First-principles data

At the r2SCAN+rVV10 level, ordered Sr₀.₂₅Ca₀.₇₅O (space group Cmmm) shows a formation energy of -3.19 eV/atom. According to DFT (r2SCAN), Ni₄NdCa₃ (space group R3̄m) has a formation energy of -0.16 eV/atom. As measured, Au4Sc (I4/m) has a formation enthalpy of -286.5 kJ/mol (high-temperature direct synthesis calorimetry). At the r2SCAN+rVV10 level, Au₄Sc (space group I4/m) shows a formation energy of -0.58 eV/atom. According to DFT (r2SCAN), YVO4 (space group I41/amd) has a formation energy of -3.29 eV/atom.